Computed values

With GGA-PBEsol, we obtain for KNaPb2Br6 (R3) (+1.6% uniaxial strain along [1-100]) an ε(0) of 16.1.

Calculations on Cu2AgPS4 (Pmn2_1) ([010] axis strained uniaxially by +0.8%) with GGA-PBEsol (remark: doubtful) yield an ε(0) of 10.9.

With GGA-PBEsol, we obtain for Mg2BaAs2O8 (R-3) (at 1.5 GPa) an ε(0) of 10.5.

With GGA-PBEsol, we obtain for ScAcTeO6 (P312) an ε(0) of 14.3.

With r²SCAN, we obtain for CuBOSe (Cc) (at 6 GPa) an ε(0) of 13.3.

Calculations on MgCdZn2Se4 (I-42m) with r²SCAN yield an ε(0) of 8.9.

Calculations on Al3PAs2 (P3m1) with GGA-PBEsol yield an ε(0) of 11.3.

Calculations on LaYMo2N6 (Pm) (+2.4% uniaxial strain along [001]) with GGA-PBEsol (remark: doubtful) yield an ε(0) of 25.3.

Calculations on copper cadmium titanium sulfide (Cu2CdTiS4) (I-42m) (under uniaxial strain of -1.5% in the [100] direction, other dimensions fixed) with GGA-PBEsol (remark: doubtful) yield an ε(0) of 14.6.

Calculations on magnesium tin sulfide (Mg6SnS8) (Fm-3m) with GGA-PBEsol yield an ε(0) of 14.0.

Calculations on Zn2MgCaBa2Se6 (C2/m) with GGA-PBEsol yield an ε(0) of 13.7.

With GGA-PBEsol, we obtain for Y3GaO6 (R3) an ε(0) of 17.1.

Calculations on SrCaMgPBi (Cmc2_1) with r²SCAN (remark: doubtful) yield an ε(0) of 15.5.

Calculations on rubidium potassium sulfide (RbKS) (P4_2/mmc) with GGA-PBEsol yield an ε(0) of 6.5.

Calculations on francium rubidium hydride (Fr2RbH3) (I4/mmm) (under biaxial strain of -2% in the (100) plane) with GGA-PBEsol yield an ε(0) of 11.3.

With r2SCAN+D3(BJ)-ATM, we obtain for chalcopyrite silver gallium disulfide (I-42d) an ε(0) of 8.9. When it is measured, the static permittivity is 8.41 (average over crystal directions).